{"formula": "YPb3", "sg": "Pm-3m", "xc": "DFT (LDA)", "volume [Å³/atom]": 27, "measured": "volume = 28.05 Å³/atom (diffraction)"}
{"formula": "FeMn", "sg": "Pm-3m", "xc": "DFT (r2SCAN)", "remark": "doubtful", "volume [Å³/atom]": 13}